La2Ni3Ga [No. 69] by DFT (r2SCAN) → small-sphere absorption in water over the 400–700 nm range 16 μm²/μm³, small-sphere absorption in water over the 700–1350 nm range 4.6 μm²/μm³
La2MnPt3Si4 [P-4m2] by DFT (r2SCAN) → La 5d PDOS at EF (states/eV/La atom) 0.46, La 4f PDOS at EF (states/eV/La atom) 0.085, Mn 3d PDOS at EF (states/eV/Mn atom) 0.51, Pt 5d PDOS at EF (states/eV/Pt atom) 0.20, Si 3p PDOS at EF (states/eV/Si atom) 0.29
SrPd2Au [No. 166] by DFT (r2SCAN) → heat of formation -0.64 eV/atom
Na2CaIrO4 [No. 10] by hybrid DFT (HSE06) → computed band gap 1.25 eV
Y2Cr4Zn3C3 [No. 15] by DFT (r2SCAN) → heat of formation -0.25 eV/atom
MnCN2 [No. 166] by GW (G₀W₀@r2SCAN) → computed band gap 3.68 eV; vs observed: band gap 3.4 eV (powder, 295 K, N K-edge X-ray emission and absorption)
LuSn2 [No. 63] by DFT (r2SCAN) → computed E_gap with SO coupling 0.00 eV
Sr2LaNbO6 [C2/m] by DFT (r2SCAN) → hole effective mass at 4° from the a* axis 2.2 m₀, hole eff. mass (4° from c) 3.8 m₀, b-axis hole mass mh,b 6.2 m₀
CrFeB [No. 69] by DFT (r2SCAN) (remark: metallic, and in good metals electrons carry most of the heat) → K/G 1.40, longitudinal wave velocity 7.89 km/s, shear wave velocity 4.77 km/s, average acoustic velocity 5.27 km/s, Debye temperature 748 K, amorphous limit of the lattice thermal conductivity 2.2 W m-1 K-1
Cs2AgHoCl6 [No. 225] by r2SCAN+rVV10 → E(VB) − E(VB−1) 0.00 eV
Zr3Co4Ga2 [C2/m] by DFT (r2SCAN) → net magnetic moment μ 0.00 μ_B/atom
CsAgUTe3 [No. 63] by r2SCAN+rVV10 → effective electron mass in the c direction 1.5 m₀, me* along a 1.8 m₀
Fr2MnH5 [I4mm] by hybrid DFT (HSE06) → computed direct gap Eg^dir 3.16 eV, computed E_gap with SO coupling 3.06 eV
CuNi3Pd2Te8 [R3m] by DFT (r2SCAN) → electronic DOS at the Fermi energy 0.56 per eV per atom
Ra4YMn3O12 [No. 166] by r2SCAN+U → net magnetic moment μ 0.40 μ_B/atom
CaY2Au3In3 [No. 38] by DFT (r2SCAN) → Ca 3d PDOS at EF (states/eV/Ca atom) 0.43, Y 4d PDOS at EF (states/eV/Y atom) 0.71, Au 5d PDOS at EF (states/eV/Au atom) 0.063, In 5s PDOS at EF (states/eV/In atom) 0.031, In 5p PDOS at EF (states/eV/In atom) 0.41
TlSrYCl6 [P-31c] by r2SCAN shifted to the HSE06 gap+SOC → E_onset (direct absorption, α = 1/μm) 5.10 eV, computed energy difference ΔE (absorption onset minus band gap) 0.06 eV, E_onset (direct absorption, α = 10/μm) 5.38 eV, direct optical absorption coefficient α at λ = 589 nm 0.00 per μm, ideal solar cell efficiency for a 0.5 μm thick absorber with direct absorption only 0.0 %
Gd6FeBi2 [No. 189] by r2SCAN+rVV10 → N(EF) including spin-orbit coupling 0.65 per eV per atom
Mg2Ni3Ge [No. 166] by DFT (r2SCAN) → average Bader volume of Mg 5.7 Å³, average Bader volume of Ni 17.0 Å³, average Bader volume of Ge 18.2 Å³
Zr2Te3 [No. 11] by r2SCAN+rVV10 → average net Bader charge per Zr atom 1.55 e, average net Bader charge per Te atom -1.03 e
Mg2CrV3O11 [P-1] by r2SCAN+U → principal component of the electric field gradient at the chromium site -2.52 ×10²¹ V/m², electric field gradient asymmetry η at the chromium nucleus 0.26, abs(CQ) for Cr 9.12 MHz, maximum chromium nuclear quadrupole resonance (NQR) frequency 4.62 MHz
(NO2)SbF6 [No. 65] by r2SCAN+rVV10 → energy above hull (E_hull) 0.0 meV atom⁻¹, cohesive energy 3.66 eV/atom, volumetric mass density 3.62 g/cm³, formation energy per atom including spin-orbit coupling -1.796 eV/atom
CoRh2Pt8 [No. 12] by DFT (r2SCAN) → Co magnetic moment 2.33 μB, Rh magnetic moment 0.82 μB
C15H14FeO4 [No. 9] by hybrid DFT (HSE06) → computed direct gap Eg^dir 4.35 eV, computed E_gap with SO coupling 4.32 eV